Simulation summary

Formula  Space group  System  Method  Remark  Result  observed
Sn7TiO16  Cmmm, #65  temperature: 300  Boltzmann equation in PET-MAD, on a structure that the potential relaxed and DFT didn't  -  share of the heat-carrying phonons' scattering that is by four-phonon collisions at 300 K by the Boltzmann equation in a learned potential 4.0 %; free path beyond which half of the heat is carried at 300 K by the Boltzmann equation in a learned potential 67.3 nm; lattice thermal conductivity along a at 300 K by the Boltzmann equation in a learned potential 23.39 W/(m K); lattice thermal conductivity along b at 300 K by the Boltzmann equation in a learned potential 21.04 W/(m K); lattice thermal conductivity along c at 300 K by the Boltzmann equation in a learned potential 28.07 W/(m K)  -
Ni5Hf6Sb8  I-4, #82  -  r²SCAN  -  net moment 0.00 μB per atom  -
TiZn2In  P4/mmm  -  r²SCAN with the coupling to phonons  -  Sommerfeld coefficient γ in r2SCAN, with any correction for spin-orbit coupling 4.89 mJ/(mol K²)  -
ScCu2YO4  R-3m, #166  -  r²SCAN  -  energy of formation -2.56 eV per atom  -
ZnHf2Zr3Ta2O16  P-1  -  r²SCAN  -  bulk modulus 206 GPa  -
ordered Na0.5Li0.5Au2  F-43m, #216  -  r²SCAN  -  energy of formation -0.37 eV per atom  -
AgCu3Pd2O6  Pmna  -  r²SCAN  the magnetic order is undecided  net moment 0.08 μB per atom  -
TlTaO3  Fd-3m  -  r²SCAN  -  volume 15.2 Å³ per atom  -
Rh2PaY2  C2/c, #15  -  GGA-PBEsol  -  bulk modulus 91 GPa  -
zinc-blende GaAs  F-43m  temperature: 300  Boltzmann equation in r²SCAN+rVV10  -  mean lattice thermal conductivity in r2SCAN with dispersion forces at 300 K 45.9 W/(m K); lattice thermal conductivity in its worst direction at 300 K by the Boltzmann equation in r2SCAN 45.92 W/(m K); ratio of the best direction's lattice thermal conductivity to the worst's at 300 K by the Boltzmann equation in r2SCAN 1.00; mean width of the phonons, as a share of their frequency, at 300 K by the Boltzmann equation in r2SCAN 0.52 %; share of the lattice thermal conductivity that is tunnelling between modes at 300 K by the Boltzmann equation in r2SCAN 0.32 %  thermal conductivity = 46 W/(m K) (typical value)
Ta4Cu2O11  C2/c, #15  -  r²SCAN+U  -  density 8.17 g/cm³; energy above competing phases 22 meV/atom  -
(100) pyrite-type platinum diphosphide surface  -  -  r²SCAN  -  ionization potential 5.58 eV  -
ordered Sr0.5Ca0.5Te  R-3m, #166  -  r²SCAN  -  theoretical band gap 2.05 eV  -
lithium triniobate  P2_1/c, #14  -  r²SCAN  -  lattice thermal conductivity along a at 300 K by the Boltzmann equation in r2SCAN 2.41 W/(m K); lattice thermal conductivity along b at 300 K by the Boltzmann equation in r2SCAN 3.43 W/(m K); lattice thermal conductivity along c at 300 K by the Boltzmann equation in r2SCAN 2.35 W/(m K); free path beyond which half of the heat is carried at 300 K by the Boltzmann equation in r2SCAN 23.4 nm; mean lattice thermal conductivity with one isotope of each element at 300 K by the Boltzmann equation in r2SCAN 2.70 W/(m K); share of the heat-carrying phonons' scattering that is by four-phonon collisions at 300 K by the Boltzmann equation in r2SCAN 6.7 %  -
(10-10) α-titanium silicon carbide surface  -  -  r²SCAN  -  work function 4.01 eV  Ti3SiC2 (P63/mmc): work function = 5.07 eV
2H-AlAuO2  P6_3/mmc, #194  temperature: 300  r²SCAN  -  lattice thermal conductivity along c at 300 K by the Boltzmann equation in r2SCAN 34.97 W/(m K)  -
MoLa2O6  I-42m, #121  -  r²SCANh  -  net moment 0.00 μB per atom  -
zinc silicate  Fddd, #70  -  r²SCAN  -  energy of formation -2.17 eV per atom  Zn2SiO4 (R-3): formation enthalpy = -1636.7 kJ/mol, or -2.4233 eV/atom (298 K)
GdLiSiO4  I-4, #82  -  HSE  -  volume 11.2 Å³ per atom  -
GaBiO4  Cmmm, #65  -  r²SCAN  -  density 8.07 g/cm³; energy above competing phases 80 meV/atom; cohesive energy 4.10 eV/atom; states at Fermi level 0.01 per eV per atom  -
TaBa2O4  P4/mmm, #123  -  r²SCAN  -  net moment 0.00 μB per atom  -
HgAsP  Pna21  -  r²SCAN+rVV10  -  net moment 0.00 μB per atom  -
(0001) Ti3LiC2O2 surface  R-3m, #166  -  r²SCAN  -  work function 1.42 eV  -
SnPt2Th  P6_3/mmc, #194  -  r²SCAN  -  density 14.22 g/cm³; energy above competing phases 32 meV/atom; cohesive energy 6.17 eV/atom; states at Fermi level 0.62 per eV per atom  -
(100) Y4As3Se surface  Pm-3m, #221  -  r²SCAN  -  surface energy 0.71 J/m²  -
NbTeI  R3m, #160  -  HSE  -  theoretical band gap 1.03 eV  -
SnInSe3  R-3, #148  -  r²SCAN+rVV10  -  volume 27.2 Å³ per atom  -
rocksalt scandium monoselenide  Fm-3m, #225  -  a calculation of the electrons' pair interaction (RPA screening on LDA's bands)  -  screened Coulomb repulsion μ 0.29  -
Nd2LiTe8Se2  P-4m2, #115  -  vdW-DF3-opt2  4f moments left out  net moment 0.00 μB per atom  -
Ag5NaSi3O9  P2_1/c, #14  -  r²SCAN  -  density 5.28 g/cm³; energy above competing phases 31 meV/atom; cohesive energy 4.78 eV/atom  -
(01-12) WSc2B6 surface  R-3m, #166  -  r²SCAN  -  surface energy 2.89 J/m²  -
zircon-type hafnium silicate  -  temperature: 300  Boltzmann equation in r²SCAN  -  mean lattice thermal conductivity at 300 K by the Boltzmann equation in r2SCAN 20.27 W/(m K); lattice thermal conductivity in r2SCAN at 300 K in the worst direction 19.3 W/(m K); ratio of the best direction's lattice thermal conductivity to the worst's at 300 K by the Boltzmann equation in r2SCAN 1.15; mean width of the phonons, as a share of their frequency, at 300 K by the Boltzmann equation in r2SCAN 1.00 %; share of the lattice thermal conductivity that is tunnelling between modes at 300 K by the Boltzmann equation in r2SCAN 1.60 %  thermal conductivity = 11 W/(m K) (polycrystal, 295 K)